Calculated properties

3R-LaCuO2, under uniaxial strain of +1% in the [11-20] direction by HSE06 -> cell volume per atom 18.2 A^3/atom; vs measured: unstrained LaCuO2 (R-3m): volume = 18.10 Å³/atom (diffraction)
ZrPdP (P-62m) by HSE06 -> DOS within ~0.2 eV of E_F 0.566 states/eV per atom
HfNbV2C4 (Cmmm) by PET-MAD-S 1.6 (machine-learned potential) -> cell volume per atom 10.5 A^3/atom
Mg2V2O7 (P-1), -3% biaxial strain in the (010) plane by HSE06 -> calculated energy gap 4.28 eV